Relaxed structures from a DFT study of Ag on Al's site in Y3Al5O12 (Ia-3d)

They can include metastable forms and reference structures, such as a clean host or a free molecule. Learned potentials proposed many of the starting structures, and made any amorphous part.

A periodic cell (AgAl19O48Y12, charge +4), relaxed in r2SCAN with forces of up to 0.27 eV/Å left:
80
Lattice="6.0052 6.0052 -6.0052 6.0052 6.0052 6.0052 6.0052 -6.0052 -6.0052" pbc="T T T"
O 11.639 0.633 -10.209
Al 10.493 0.013 -9.013
Al 9.019 3.012 -8.985
O 13.288 2.389 -8.65
O 9.352 1.215 -8.398
Al 12.021 3.006 -7.513
O 8.402 3.391 -7.201
O 7.844 -0.411 -6.456
O 6.587 -4.155 -6.381
O 11.403 1.77 -6.41
O 12.558 4.248 -6.352
Al 5.992 -5.978 -5.983
Al 11.995 0.007 -6.014
Y 9.038 1.502 -6.031
Al 9.012 4.54 -5.99
Y 15.011 4.505 -5.986
Al 9.062 -1.559 -5.936
Al 6.147 0.082 -5.831
O 6.675 1.827 -5.534
O 10.252 -0.395 -5.36
O 13.735 6.373 -5.418
O 7.822 5.707 -5.344
O 14.387 2.64 -4.827
O 9.631 3.403 -4.775
O 8.513 -2.776 -4.729
Y 6.01 -3.031 -4.492
Y 12.017 2.905 -4.544
Al 5.944 3.042 -4.499
O 11.474 5.564 -4.374
O 6.378 -0.673 -4.184
O 12.37 0.615 -4.227
O 10.42 6.338 -3.855
O 8.641 1.194 -3.664
O 15.371 4.825 -3.654
O 4.727 2.413 -3.398
O 7.168 3.597 -3.379
O 13.236 8.438 -3.425
Al 8.926 2.899 -3.054
Y 13.557 6.079 -3.08
Y 4.471 0.017 -3.036
Al 7.495 0.039 -3.015
Y 10.521 0.035 -2.966
Al 14.979 3.05 -3.048
Y 7.437 5.976 -2.988
Al 8.969 -2.783 -2.92
O 4.804 -2.426 -2.651
O 13.159 3.7 -2.709
O 10.758 2.397 -2.64
O 2.584 1.27 -2.439
O 8.614 -1.13 -2.336
O 9.041 4.56 -2.284
Ag 10.629 5.553 -2.025
O 6.349 0.674 -1.856
O 5.629 5.406 -1.804
Al 12.014 2.999 -1.556
O 12.032 6.793 -1.61
Y 5.931 3.049 -1.528
Y 12.074 9.099 -1.493
O 3.558 3.41 -1.259
O 9.608 8.583 -1.288
O 8.322 2.555 -1.205
O 4.184 -0.345 -0.707
O 10.219 0.376 -0.585
O 7.781 6.371 -0.609
O 11.344 4.337 -0.52
Al 5.98 0.063 -0.172
Y 2.96 1.497 -0.189
Al 9.007 1.484 0.027
Al 9.001 7.505 -0.017
Y 8.814 4.47 0.174
O 5.343 1.816 0.3
O 6.556 4.226 0.38
O 11.392 10.251 0.357
O 10.247 6.375 0.57
O 9.628 2.635 1.213
Al 5.947 2.981 1.493
O 8.623 4.802 2.427
O 4.76 3.589 2.661
Al 7.489 6.024 3.003
O 6.384 5.445 4.243

A periodic cell (AgAl19O48Y12, charge -1, atomic moments summing to 0.9 μB), relaxed in r2SCAN with forces of up to 0.19 eV/Å left:
80
Lattice="6.0052 6.0052 -6.0052 6.0052 6.0052 6.0052 6.0052 -6.0052 -6.0052" pbc="T T T"
O 11.627 0.596 -10.238
Al 10.512 -0.005 -9.009
O 13.188 2.412 -8.655
O 9.392 1.225 -8.424
Al 11.989 2.991 -7.521
O 8.424 3.377 -7.227
O 7.842 -0.39 -6.565
O 6.597 -4.206 -6.361
O 11.389 1.796 -6.372
O 12.661 4.193 -6.445
Al 9.05 -1.509 -5.998
Al 6.085 0.039 -5.961
Y 9.007 1.492 -6.026
Al 9.012 4.493 -5.984
Y 15.014 4.487 -6.014
Al 12.041 5.968 -6.005
O 6.671 1.805 -5.55
O 10.251 -0.367 -5.394
O 7.779 5.615 -5.415
O 13.844 6.357 -5.416
O 8.391 -2.594 -4.792
O 14.42 2.63 -4.79
O 9.58 3.349 -4.77
Y 6.02 -2.984 -4.517
Al 5.952 2.992 -4.498
Y 12.013 3.033 -4.506
O 11.851 5.244 -4.307
O 6.369 -0.621 -4.204
O 12.385 0.596 -4.216
O 9.21 7.302 -3.69
O 8.644 1.166 -3.609
O 15.4 4.77 -3.594
O 4.756 2.366 -3.365
O 7.148 3.54 -3.371
O 13.273 8.448 -3.429
Y 13.512 6.002 -3.051
Al 8.994 -2.999 -3.008
Y 4.496 -0.004 -2.995
Al 7.506 -0.027 -2.989
Y 10.521 -0.009 -3.011
Al 8.932 2.916 -3.01
Al 2.998 2.987 -2.987
Y 7.502 6.013 -3.029
O 4.78 -2.393 -2.649
O 10.776 2.4 -2.624
O 13.249 3.571 -2.612
Ag 10.513 5.904 -2.611
O 8.654 -1.223 -2.394
O 2.638 1.202 -2.386
O 9.039 4.596 -2.303
O 6.364 0.581 -1.793
O 5.631 5.413 -1.781
O 12.013 6.864 -1.665
Y 6.006 2.989 -1.498
Al 12.01 3.001 -1.508
Y 12.077 9.053 -1.504
O 8.349 2.54 -1.197
O 3.634 3.349 -1.194
O 9.618 8.624 -1.233
O 4.23 -0.395 -0.588
O 10.243 0.353 -0.617
O 7.785 6.395 -0.585
O 11.413 4.279 -0.434
Al 0.001 0.001 -0.001
Y 3.027 1.484 0.049
Al 9.039 1.48 0.005
Y 8.963 4.489 -0.006
Al 6.013 6.013 -0.001
Al 9.016 7.509 -0.007
O 5.418 1.753 0.38
O 6.601 4.212 0.355
O 11.388 10.213 0.362
O 10.251 6.381 0.566
O 9.654 2.644 1.186
Al 6.009 2.989 1.492
O 8.647 4.802 2.387
O 4.804 3.605 2.631
Al 9.018 3.006 2.982
Al 7.515 6.012 2.997
O 6.386 5.423 4.216

A periodic cell (AgAl19O48Y12, charge +1, atomic moments summing to 0.9 μB), relaxed in r2SCAN with forces of up to 0.34 eV/Å left:
80
Lattice="6.0052 6.0052 -6.0052 6.0052 6.0052 6.0052 6.0052 -6.0052 -6.0052" pbc="T T T"
O 11.632 0.626 -10.229
Al 10.518 -0.003 -9.008
O 13.228 2.391 -8.64
O 9.397 1.226 -8.417
Al 12.01 2.997 -7.499
O 8.427 3.387 -7.227
O 7.82 -0.419 -6.549
O 6.559 -4.126 -6.361
O 11.399 1.776 -6.387
O 12.615 4.214 -6.355
Al 9.047 -1.536 -5.972
Al 6.092 0.08 -5.959
Y 9.02 1.484 -6.032
Al 9.008 4.501 -5.977
Y 15.03 4.491 -5.997
O 6.667 1.815 -5.582
O 10.245 -0.381 -5.39
O 7.786 5.665 -5.408
O 13.804 6.36 -5.394
O 8.47 -2.708 -4.752
O 14.408 2.624 -4.787
O 9.588 3.34 -4.782
Y 6.046 -3.014 -4.471
Y 12.011 2.926 -4.515
Al 5.953 3.001 -4.506
O 6.366 -0.67 -4.252
O 11.746 5.31 -4.254
O 12.384 0.594 -4.221
O 8.63 1.147 -3.628
O 15.403 4.784 -3.608
O 9.413 7.144 -3.511
O 4.753 2.37 -3.381
O 7.161 3.541 -3.377
O 13.293 8.444 -3.437
Al 3.028 -2.991 -3.012
Al 7.503 -0.055 -3.014
Y 4.483 0 -3.016
Y 10.514 -0.02 -3.008
Al 8.928 2.883 -3.036
Al 15.004 2.998 -3.001
Y 7.473 6.006 -3.032
Y 13.572 6.033 -3.037
Al 9.058 8.991 -2.949
O 10.765 2.381 -2.655
O 13.235 3.593 -2.669
O 4.808 -2.396 -2.639
O 8.642 -1.247 -2.389
O 2.632 1.212 -2.371
O 9.037 4.606 -2.367
Ag 10.517 5.804 -2.373
O 6.359 0.569 -1.828
O 5.638 5.397 -1.792
O 11.981 6.885 -1.706
Al 11.999 3.014 -1.568
Y 5.992 2.998 -1.516
Y 12.107 9.118 -1.502
O 8.346 2.563 -1.2
O 3.615 3.357 -1.209
O 9.643 8.631 -1.195
O 11.307 4.452 -0.746
O 4.225 -0.389 -0.597
O 10.225 0.359 -0.606
O 7.789 6.387 -0.595
Al 6.009 0.009 -0.049
Al 11.996 0.029 0.002
Y 3.037 1.476 -0.024
Al 9.024 1.488 0.01
Y 8.889 4.482 0.048
Al 6.003 5.998 -0.007
Al 9.013 7.507 0.008
O 5.401 1.761 0.366
O 6.591 4.208 0.358
O 11.405 10.242 0.372
O 10.25 6.37 0.565
O 9.687 2.664 1.173
Al 6.009 2.98 1.497
O 8.642 4.804 2.391
O 4.824 3.6 2.654
Al 7.511 6.02 3.003
O 6.383 5.453 4.23

A periodic cell (AgAl19O48Y12, charge +1, atomic moments summing to 2.7 μB), relaxed in r2SCAN:
80
Lattice="6.0052 6.0052 -6.0052 6.0052 6.0052 6.0052 6.0052 -6.0052 -6.0052" pbc="T T T"
O 11.636 0.601 -10.22
Al 10.515 -0.007 -9.004
Al 9.015 2.996 -8.999
O 13.209 2.414 -8.64
O 9.392 1.209 -8.396
Al 11.993 2.998 -7.507
O 8.416 3.367 -7.21
O 7.817 -0.375 -6.58
O 6.607 -4.217 -6.374
O 11.404 1.779 -6.375
O 12.638 4.211 -6.399
Al 9.037 -1.506 -5.998
Y 9.021 1.499 -6
Al 9.015 4.5 -5.991
Y 15.026 4.492 -6.002
Al 6.008 6.003 -6.001
Al 6.039 -0.024 -5.928
O 6.633 1.778 -5.604
O 10.242 -0.373 -5.39
O 7.787 5.623 -5.397
O 13.823 6.364 -5.421
O 8.391 -2.614 -4.785
O 14.421 2.624 -4.793
O 9.623 3.387 -4.76
Y 6.002 -3.01 -4.506
Y 12.051 2.937 -4.508
Al 5.987 2.992 -4.497
O 11.84 5.29 -4.33
O 6.376 -0.63 -4.194
O 12.389 0.593 -4.214
O 9.195 7.326 -3.711
O 8.648 1.186 -3.622
O 15.398 4.782 -3.607
O 4.782 2.383 -3.365
O 7.205 3.572 -3.364
O 13.242 8.395 -3.375
Al 8.986 -2.939 -2.983
Y 4.5 -0.007 -2.999
Al 7.511 -0.009 -2.999
Y 10.524 -0.008 -2.999
Al 8.983 2.921 -3.014
Al 3.01 2.995 -3.004
Y 7.453 6.001 -3
Ag 10.516 5.987 -2.993
Y 13.577 5.998 -2.998
O 4.783 -2.397 -2.634
O 10.798 2.399 -2.637
O 13.241 3.6 -2.625
O 8.648 -1.203 -2.377
O 2.634 1.209 -2.4
O 9.183 4.665 -2.284
O 6.376 0.614 -1.805
O 5.632 5.39 -1.784
O 11.839 6.71 -1.668
Y 6.002 2.996 -1.493
Al 12.014 3.006 -1.503
Y 12.051 9.059 -1.491
O 8.387 2.596 -1.212
O 3.618 3.368 -1.214
O 9.621 8.611 -1.236
O 4.225 -0.371 -0.594
O 10.241 0.359 -0.608
O 7.785 6.374 -0.599
O 11.405 4.236 -0.388
Al 6.039 0.009 -0.071
Y 2.974 1.5 -0.054
Al 9.035 1.491 0.001
Al 6.009 5.994 0.004
Al 9.015 7.495 -0.007
Y 8.975 4.491 0.063
O 5.401 1.756 0.39
O 6.608 4.204 0.377
O 11.404 10.217 0.377
O 10.229 6.36 0.602
O 9.624 2.623 1.22
Al 6.008 2.984 1.509
O 8.639 4.782 2.408
O 4.794 3.593 2.644
Al 7.511 5.999 3.007
O 6.384 5.399 4.223

A periodic cell (AgAl19O48Y12, charge +3, atomic moments summing to 0.9 μB), relaxed in r2SCAN with forces of up to 0.18 eV/Å left:
80
Lattice="6.0052 6.0052 -6.0052 6.0052 6.0052 6.0052 6.0052 -6.0052 -6.0052" pbc="T T T"
Al 11.997 -0.004 -11.994
O 11.675 0.614 -10.216
Al 10.54 -0.004 -9.02
Al 9.054 3.018 -8.99
O 13.273 2.408 -8.641
O 9.418 1.212 -8.398
Al 12.022 3.012 -7.504
O 8.454 3.382 -7.208
O 7.875 -0.4 -6.526
O 6.604 -4.176 -6.389
O 11.433 1.747 -6.424
O 12.525 4.241 -6.288
Al 9.082 -1.525 -5.968
Y 9.064 1.501 -6.005
Al 9.052 4.51 -5.976
Y 15.031 4.473 -5.984
Al 6.177 0.093 -5.894
O 6.707 1.823 -5.547
O 10.278 -0.384 -5.372
O 7.81 5.65 -5.395
O 13.706 6.315 -5.363
O 8.465 -2.684 -4.763
O 14.423 2.603 -4.824
O 9.698 3.405 -4.752
Y 6.034 -3.032 -4.488
Y 12.053 2.789 -4.537
Al 5.985 3.016 -4.499
O 6.399 -0.674 -4.244
O 12.399 0.568 -4.231
O 10.435 6.372 -3.859
O 9.379 7.183 -3.835
O 8.672 1.174 -3.655
O 15.412 4.803 -3.637
O 4.762 2.387 -3.398
O 7.199 3.569 -3.368
O 13.28 8.431 -3.406
Y 4.489 0.019 -3.099
Al 7.527 -0.008 -3.062
Al 15.028 3.031 -3.055
Y 10.531 -0.015 -2.984
Al 8.964 2.876 -3.005
Y 7.468 5.949 -2.978
Y 13.648 6.091 -3.002
Al 8.995 -2.862 -2.949
O 13.165 3.704 -2.746
O 4.827 -2.388 -2.648
O 10.802 2.334 -2.644
O 8.628 -1.182 -2.353
O 2.6 1.248 -2.444
O 9.093 4.552 -2.287
Ag 10.724 5.494 -2.134
O 6.367 0.619 -1.914
O 5.646 5.367 -1.804
Al 12.039 2.968 -1.577
O 12.044 6.785 -1.64
Y 5.989 3.007 -1.531
Y 12.094 9.072 -1.492
O 3.587 3.388 -1.255
O 9.621 8.585 -1.27
O 8.321 2.501 -1.181
O 4.242 -0.345 -0.613
O 10.208 0.341 -0.56
O 11.369 4.31 -0.574
O 7.796 6.348 -0.613
Al 6.043 0.057 -0.26
Y 2.944 1.509 -0.18
Al 8.984 1.451 0.044
Al 6.006 5.971 -0.016
Al 9.03 7.469 -0.031
Y 8.862 4.423 0.088
O 5.434 1.749 0.335
O 6.589 4.194 0.366
O 11.403 10.222 0.364
O 10.277 6.347 0.543
O 9.653 2.611 1.217
Al 6.01 2.967 1.497
O 8.649 4.79 2.402
O 4.789 3.555 2.639
Al 7.511 5.99 3.002
O 6.387 5.424 4.232

A periodic cell (AgAl39O96Y24, charge -2), relaxed in r2SCAN:
160
Lattice="0 0 -12.0104 0 12.0104 0 12.0104 0 0" pbc="T T T"
Y 3.001 1.489 -11.968
Y 9.017 4.516 -12.002
Al 8.999 7.524 -12.004
Al 3.11 10.492 -11.981
Ag 0 12.006 -12.006
O 5.398 1.796 -11.634
O 6.589 4.227 -11.633
O 0.672 7.739 -11.635
O 11.134 9.879 -11.629
O 4.218 5.643 -11.422
O 10.229 6.414 -11.389
O 7.739 0.376 -11.339
O 2.13 11.629 -11.136
O 9.563 2.619 -10.814
O 8.391 8.639 -10.775
O 3.67 9.305 -10.791
O 2.492 3.411 -10.736
Y 0.042 3.002 -10.521
Al 5.997 3.014 -10.501
Al 11.981 8.9 -10.491
Y 6.015 8.996 -10.509
O 0.376 5.399 -10.214
O 6.37 6.611 -10.218
O 5.596 11.389 -10.229
O 11.629 0.875 -9.88
O 8.633 4.795 -9.616
O 2.639 7.21 -9.603
O 9.391 10.814 -9.564
O 3.411 1.275 -9.518
O 7.209 2.407 -9.372
O 4.82 3.649 -9.352
O 1.196 9.563 -9.392
O 10.791 8.34 -9.305
Y 1.489 0.043 -9.009
Al 3.035 3.035 -8.975
Al 9.003 2.997 -9.013
Al 1.509 5.997 -8.997
Y 4.503 6.013 -9.001
Al 7.502 6.005 -9.007
Y 10.509 5.995 -8.995
Al 2.996 9.003 -9.014
Al 9.013 9.013 -9.003
Al 4.487 12.004 -8.999
Y 7.494 12.001 -9.018
Al 10.491 0.03 -8.901
O 1.275 2.493 -8.599
O 10.775 3.619 -8.638
O 4.793 8.393 -8.623
O 7.215 9.616 -8.633
O 2.659 4.82 -8.361
O 8.624 7.216 -8.392
O 3.371 10.776 -8.392
O 9.305 1.219 -8.34
O 5.643 0.588 -7.792
O 6.377 5.408 -7.787
O 0.377 6.59 -7.784
O 11.635 11.339 -7.739
Y 6.012 3.009 -7.507
Al 12.004 3.011 -7.523
Y 0.008 9.018 -7.494
Al 6.005 9.007 -7.503
O 3.65 2.659 -7.191
O 8.392 3.387 -7.216
O 2.394 8.633 -7.216
O 9.602 9.372 -7.21
O 1.796 0.376 -6.612
O 10.218 5.64 -6.61
O 4.224 6.377 -6.602
O 7.783 11.633 -6.59
O 11.389 1.782 -6.414
O 0.588 4.218 -6.368
O 6.602 7.787 -6.377
O 5.4 10.218 -6.37
Al 0 0 -6.005
Al 6.005 0 -6.005
Al 3.014 1.509 -6.013
Y 8.996 1.501 -5.995
Y 3.009 4.503 -5.998
Al 9.007 4.508 -6.005
Al 0 6.005 -6.005
Al 6.005 6.005 -6.005
Al 3.003 7.503 -6.006
Y 9.002 7.507 -6.013
Y 3.014 10.509 -6.015
Al 8.996 10.502 -5.997
O 6.61 1.792 -5.64
O 5.408 4.224 -5.633
O 11.422 7.792 -5.643
O 0.621 10.229 -5.597
O 4.227 0.377 -5.421
O 7.786 5.633 -5.408
O 1.791 6.37 -5.401
O 10.214 11.634 -5.399
O 2.408 2.639 -4.8
O 9.616 3.378 -4.795
O 3.618 8.624 -4.794
O 8.361 9.352 -4.819
Al 6.004 3.004 -4.508
Y 12.002 2.993 -4.516
Al 0.006 8.999 -4.487
Y 5.998 9.002 -4.503
O 0.375 0.671 -4.271
O 11.633 5.421 -4.227
O 5.633 6.602 -4.224
O 6.367 11.422 -4.218
O 2.704 10.791 -3.67
O 8.639 1.235 -3.619
O 3.386 4.794 -3.618
O 9.351 7.191 -3.649
O 4.794 2.395 -3.377
O 7.216 3.618 -3.387
O 1.235 8.392 -3.372
O 10.736 9.518 -3.411
Al 1.519 11.981 -3.109
Y 4.516 0.009 -2.992
Al 7.523 0.007 -3.012
Al 2.997 2.997 -3.007
Al 9.013 3.007 -2.997
Y 1.501 6.015 -3.014
Al 4.508 6.006 -3.004
Y 7.507 5.997 -3.009
Al 10.501 6.013 -3.014
Al 3.007 9.013 -2.997
Al 8.975 8.976 -3.035
Y 10.521 11.969 -3.001
O 1.219 3.669 -2.704
O 7.19 8.361 -2.659
O 10.814 2.447 -2.619
O 4.8 9.603 -2.639
O 8.599 10.736 -2.492
O 2.619 1.196 -2.446
O 9.371 4.801 -2.408
O 3.377 7.216 -2.395
O 0.381 11.137 -2.128
O 6.414 0.622 -1.782
O 5.64 5.4 -1.792
O 11.634 6.612 -1.796
Y 5.995 3.014 -1.501
Al 0.029 3.109 -1.519
Al 6.013 8.997 -1.509
Y 11.968 9.009 -1.489
O 9.517 8.599 -1.275
O 8.34 2.705 -1.219
O 3.619 3.372 -1.235
O 2.447 9.392 -1.197
O 9.883 0.381 -0.873
O 4.271 11.635 -0.671
O 1.781 5.596 -0.621
O 7.792 6.368 -0.588
O 0.873 2.127 -0.381
O 11.339 4.271 -0.376
O 5.421 7.784 -0.377
O 6.612 10.214 -0.376
Al 6.005 0 0
Al 8.901 1.519 -0.029
Al 3.011 4.487 -0.006
Al 0 6.005 0
Al 6.005 6.005 0
Y 2.993 7.494 -0.009
Y 9.008 10.521 -0.043

A periodic cell (AgAl39O96Y24, atomic moments summing to 1.8 μB), relaxed in r2SCAN:
160
Lattice="0 0 -12.0104 0 12.0104 0 12.0104 0 0" pbc="T T T"
Y 3.045 1.515 -11.983
Y 9.008 4.513 -12.007
Al 9.001 7.506 -12.008
O 5.401 1.794 -11.638
O 6.605 4.222 -11.639
O 0.629 7.765 -11.642
O 11.269 10.051 -11.64
O 7.765 0.368 -11.382
O 4.22 5.64 -11.409
O 10.225 6.389 -11.401
O 1.96 11.64 -11.268
O 9.601 2.625 -10.803
O 2.433 3.392 -10.771
O 8.4 8.639 -10.791
O 3.638 9.348 -10.793
Y 0.027 3.045 -10.496
Al 6.004 3.012 -10.505
Al -0.001 8.942 -10.489
Y 6.006 8.998 -10.504
O 0.371 5.401 -10.216
O 6.374 6.613 -10.221
O 5.621 11.401 -10.225
O 11.64 0.743 -10.05
O 3.392 1.239 -9.578
O 8.637 4.79 -9.615
O 2.631 7.22 -9.609
O 9.385 10.804 -9.602
O 7.219 2.401 -9.379
O 4.801 3.624 -9.368
O 1.207 9.602 -9.385
O 10.793 8.373 -9.348
Y 1.514 0.028 -8.965
Al 3.02 3.02 -8.991
Al 9.005 3.002 -9.008
Al 1.505 6.005 -8.998
Y 4.505 6.011 -9.003
Al 7.504 6.003 -9.007
Y 10.504 6.005 -8.997
Al 3.002 9.006 -9.008
Al 9.008 9.008 -9.006
Al 4.503 12.009 -9.001
Y 7.496 12.007 -9.009
Al 10.489 0.001 -8.942
O 1.239 2.433 -8.618
O 10.791 3.609 -8.638
O 4.79 8.401 -8.631
O 7.22 9.615 -8.637
O 9.347 1.217 -8.372
O 2.643 4.802 -8.386
O 8.631 7.22 -8.4
O 3.371 10.792 -8.401
O 5.64 0.601 -7.79
O 6.375 5.402 -7.791
O 0.371 6.606 -7.788
O 11.642 11.382 -7.766
Y 6.01 3.007 -7.505
Al 12.009 3.01 -7.506
Y 0.003 9.009 -7.496
Al 6.007 9.007 -7.504
O 3.625 2.642 -7.209
O 8.4 3.379 -7.219
O 2.394 8.637 -7.22
O 9.609 9.38 -7.22
O 1.794 0.372 -6.609
O 10.221 5.636 -6.612
O 4.219 6.375 -6.608
O 7.788 11.639 -6.605
O 11.4 1.785 -6.389
O 0.601 4.22 -6.37
O 6.608 7.791 -6.375
O 5.398 10.222 -6.374
Al 0 0 -6.005
Al 6.005 0 -6.005
Al 3.012 1.505 -6.006
Y 8.997 1.507 -6.004
Y 3.007 4.505 -6
Al 9.007 4.506 -6.003
Al 0 6.005 -6.005
Al 6.005 6.005 -6.005
Al 3.003 7.504 -6.007
Y 9.003 7.506 -6.01
Y 3.012 10.503 -6.006
Al 8.998 10.505 -6.004
O 6.612 1.789 -5.636
O 5.402 4.219 -5.635
O 11.409 7.79 -5.64
O 0.609 10.226 -5.621
O 4.222 0.371 -5.405
O 7.791 5.635 -5.402
O 1.788 6.374 -5.398
O 10.216 11.639 -5.401
O 2.401 2.631 -4.791
O 9.616 3.373 -4.79
O 3.61 8.631 -4.791
O 8.386 9.368 -4.801
Al 6.003 3.003 -4.506
Y 12.007 3.002 -4.514
Al 0.001 9.001 -4.504
Y 6 9.003 -4.505
O 0.368 0.629 -4.245
O 11.639 5.405 -4.222
O 5.635 6.608 -4.219
O 6.37 11.41 -4.22
O 8.639 1.218 -3.61
O 3.379 4.791 -3.61
O 9.367 7.209 -3.624
O 2.662 10.793 -3.638
O 4.79 2.395 -3.373
O 7.22 3.61 -3.379
O 1.218 8.401 -3.372
O 10.771 9.578 -3.392
Al 1.521 12.009 -3.069
Y 4.514 0.003 -3.002
Al 7.506 0.002 -3.009
Al 3.002 3.002 -3.005
Al 9.008 3.004 -3.002
Y 1.506 6.006 -3.013
Al 4.506 6.007 -3.003
Y 7.505 6 -3.007
Al 10.505 6.006 -3.012
Al 3.005 9.008 -3.002
Al 8.991 8.991 -3.019
Y 10.496 11.983 -3.045
O 1.217 3.637 -2.662
O 10.803 2.408 -2.625
O 7.209 8.386 -2.642
O 4.791 9.609 -2.631
O 2.625 1.207 -2.408
O 9.379 4.791 -2.401
O 3.373 7.22 -2.395
O 8.618 10.771 -2.432
O 0.37 11.268 -1.96
O 6.389 0.61 -1.785
O 5.636 5.398 -1.789
O 11.639 6.609 -1.794
Y 6.005 3.013 -1.506
Al 0.001 3.069 -1.521
Al 6.006 8.998 -1.505
Y 11.983 8.965 -1.514
O 8.372 2.662 -1.217
O 3.61 3.372 -1.219
O 9.578 8.618 -1.239
O 2.409 9.385 -1.207
O 10.05 0.37 -0.742
O 1.785 5.621 -0.609
O 7.79 6.37 -0.601
O 4.245 11.642 -0.628
O 0.742 1.96 -0.37
O 11.382 4.245 -0.368
O 5.405 7.788 -0.371
O 6.609 10.216 -0.372
Ag 0 0 0
Al 6.005 0 0
Al 8.942 1.521 -0.001
Al 3.01 4.504 -0.002
Al 0 6.005 0
Al 6.005 6.005 0
Y 3.002 7.497 -0.003
Al 3.069 10.489 0.001
Y 8.966 10.496 -0.028

A periodic cell (AgAl39O96Y24, charge +2), relaxed in r2SCAN:
160
Lattice="0 0 -12.0104 0 12.0104 0 12.0104 0 0" pbc="T T T"
Y 3.1 1.542 -11.995
Al 8.962 1.537 -11.976
Y 8.995 4.518 -12.007
O 11.365 10.152 -11.657
O 5.407 1.793 -11.642
O 6.619 4.22 -11.644
O 0.6 7.788 -11.645
O 7.787 0.368 -11.412
O 4.218 5.638 -11.404
O 10.229 6.371 -11.41
O 1.86 11.657 -11.367
O 9.64 2.632 -10.79
O 2.391 3.378 -10.8
O 8.397 8.631 -10.803
O 3.61 9.38 -10.8
Al 6.014 3.013 -10.507
Y 0.016 3.101 -10.47
Al 0.035 8.963 -10.475
Y 6.002 8.991 -10.501
O 11.657 0.646 -10.152
O 0.37 5.408 -10.219
O 6.374 6.612 -10.226
O 5.641 11.409 -10.23
O 3.377 1.213 -9.621
O 8.642 4.789 -9.616
O 2.626 7.232 -9.618
O 9.38 10.79 -9.642
O 7.231 2.394 -9.387
O 4.789 3.604 -9.382
O 10.798 8.402 -9.38
O 1.222 9.641 -9.381
Al 4.517 0.001 -9.01
Al 3.011 3.012 -9
Al 9.008 3.01 -9.003
Al 1.505 6.015 -9
Y 4.507 6.01 -9.002
Al 7.504 6.003 -9.01
Y 10.5 6.011 -8.991
Al 3.01 9.009 -9.003
Al 9.002 9.002 -9.009
Y 7.494 12.006 -8.996
Al 10.475 11.976 -8.963
Y 1.542 0.017 -8.911
O 1.212 2.392 -8.635
O 10.802 3.615 -8.632
O 4.79 8.409 -8.639
O 7.223 9.615 -8.643
O 9.379 1.213 -8.402
O 2.631 4.79 -8.409
O 8.638 7.222 -8.408
O 3.38 10.803 -8.398
O 5.638 0.609 -7.794
O 6.375 5.398 -7.795
O 0.368 6.62 -7.793
O 11.644 11.411 -7.788
Al 0 3.003 -7.495
Y 6.008 3.01 -7.505
Y 0.005 8.996 -7.495
Al 6.009 9.01 -7.506
O 3.603 2.631 -7.223
O 8.407 3.374 -7.223
O 2.396 8.643 -7.224
O 9.617 9.386 -7.232
O 1.792 0.371 -6.605
O 10.224 5.638 -6.612
O 4.218 6.376 -6.616
O 7.792 11.644 -6.62
O 11.409 1.783 -6.372
O 0.608 4.22 -6.375
O 6.615 7.795 -6.377
O 5.4 10.225 -6.375
Al 0 0.001 -6.006
Al 6.005 0.001 -6.007
Al 3.012 1.506 -5.998
Y 8.991 1.513 -6.011
Y 3.009 4.508 -6.004
Al 9.008 4.508 -6.004
Al 0 6.007 -6.007
Al 6.005 6.007 -6.007
Al 3.003 7.506 -6.01
Y 9.001 7.505 -6.01
Y 3.02 10.501 -6.003
Al 8.999 10.507 -6.015
O 6.611 1.788 -5.638
O 5.396 4.219 -5.638
O 11.403 7.793 -5.638
O 0.602 10.23 -5.641
O 4.219 0.369 -5.393
O 7.793 5.637 -5.398
O 1.787 6.375 -5.402
O 10.219 11.642 -5.408
O 2.393 2.626 -4.781
O 9.614 3.371 -4.79
O 3.604 8.639 -4.791
O 8.408 9.382 -4.79
Al 6.002 3.005 -4.508
Y 12.005 3.017 -4.518
Al 0 9.01 -4.518
Y 6.003 9.002 -4.509
O 0.367 0.601 -4.225
O 11.643 5.393 -4.22
O 5.637 6.615 -4.219
O 6.373 11.404 -4.22
O 8.631 1.21 -3.615
O 3.372 4.79 -3.606
O 9.38 7.223 -3.605
O 2.632 10.799 -3.611
O 4.788 2.398 -3.371
O 7.221 3.605 -3.374
O 1.209 8.397 -3.381
O 10.798 9.62 -3.378
Al 1.536 0.036 -3.05
Y 10.469 11.996 -3.102
Y 4.517 0.007 -3.017
Al 7.494 0.002 -3.003
Al 3.009 3.01 -3.004
Al 9.001 3.004 -3.01
Y 1.511 6.002 -3.022
Al 4.506 6.01 -3.005
Y 7.504 6.003 -3.011
Al 10.506 5.998 -3.014
Al 3.003 9.003 -3.011
Al 8.999 9 -3.013
O 10.789 2.372 -2.632
O 1.212 3.611 -2.633
O 7.222 8.409 -2.632
O 4.78 9.618 -2.627
O 2.632 1.222 -2.372
O 9.385 4.781 -2.395
O 3.369 7.223 -2.398
O 8.634 10.8 -2.392
O 0.354 11.366 -1.861
O 6.37 0.604 -1.783
O 5.637 5.401 -1.789
O 11.641 6.604 -1.794
Y 6.009 3.021 -1.513
Al 11.975 3.05 -1.538
Y 11.994 8.911 -1.543
Al 5.997 8.999 -1.507
O 8.4 2.633 -1.213
O 3.614 3.381 -1.21
O 9.62 8.634 -1.214
O 2.37 9.38 -1.223
O 10.151 0.356 -0.646
O 1.782 5.641 -0.604
O 7.792 6.374 -0.61
O 4.224 11.645 -0.601
O 0.645 1.86 -0.356
O 11.411 4.224 -0.368
O 5.391 7.792 -0.37
O 6.604 10.219 -0.372
Ag 0 0.001 -0.001
Al 6.005 0.001 -0.001
Al 3.002 4.517 -0.002
Al 0 6.006 -0.001
Al 6.005 6.006 -0.002
Y 3.016 7.494 -0.007
Al 9.009 7.495 -0.001
Al 3.049 10.475 -0.037
Y 8.911 10.47 -0.018
